With Stillinger-Weber (force field), we obtain for monoclinic HgZn2STeSe [Cm] a Voigt–Reuss–Hill shear modulus of 26.45 GPa, a modulus of elasticity (Hill average) of 70.50 GPa, a maximum zone-centre vibrational frequency of the computational cell of 415.5 1/cm, an E_mix (ref. HgZn2SSe2 and HgZn2STe2, both P3m1) of 4.6 meV atom⁻¹, a ν (Hill average) of 0.333 and a v_L (polycrystal) of 4.102 km/s.

With PBEsol, we obtain for the (100) surface of LiCdPSe4 [I-4] (15.4 Å film) an IP of 5.8 eV.

With LDA, we obtain for monoclinic Sn2GeTe4 [C2/m] a Debye temperature from elastic constants of 168.7 K.

Calculations on monoclinic Ba2GeAs2 [P2_1/c] with r²SCAN yield a unit-cell edge length a of 8.799 Å, a lattice constant b of 9.761 Å, a length of lattice vector c of 7.710 Å, a theoretical density of 5.191 g/cm3, an average nearest-neighbor distance of 2.758 Å and a conventional unit-cell parameter β of 106.1 deg. Experimentally, it has a = 8.757 Å (on the paper's own axes).

Calculations on a tetragonal TlHBr2(1 0 0) slab [I4/mcm] (14.7 Å thick film) with HISS yield an IP of 6.9 eV.

With r²SCAN, we obtain for the Te_Se defect (6-fold site) in hexagonal Nb3Se4 [P6_3/m] (1 out of 24) an electronic DOS in a window of about ±0.4 eV centered on the Fermi energy of 0.429 states/eV per atom.

With PBEsol, we obtain for Ti4NbCo5 [P4/mmm] (remark: doubtful) a magnetic moment per atom of 0.2 μB/atom.

With r2SCAN+rVV10, we obtain for monoclinic Mg3SSe2 [Cc] (remark: doubtful) a directionally averaged hole effective mass (harmonic mean) of 0.642 mₑ.

With r²SCAN, we obtain for the Sc_Fe defect (12-fold site) in ε-Fe5Al8 (1 out of 10) a unit-cell edge length a of 8.938 Å, an average distance from the dopant site to its 12 nearest neighbors of 2.794 Å and a lattice volume change on a per-atom basis of 5.841 %.

With r2SCAN+rVV10, we obtain for triclinic Ti2Pt2Se3STe4 [P1] an average nearest-neighbor distance around S (CN = 3) of 2.414 Å.

With LDA, we obtain for a SC16 gallium arsenide(0 0 1) slab (10.4 Å thick film) (remark: doubtful: it includes the strain energy of another functional's geometry) a surface energy γ of 0.6 J/m². Experiment gives GaAs (zinc-blende, F-43m) a surface energy of 0.86 J/m² ((110) face).

With r2SCAN+D4+SOC, we obtain for the K_i^0 defect in monoclinic KCu3Se2 [C2/m] (supercell size: 36 atoms, reference: pure elements) (remark: doubtful: it includes the strain energy of another functional's geometry) an E_form of 1.6 eV.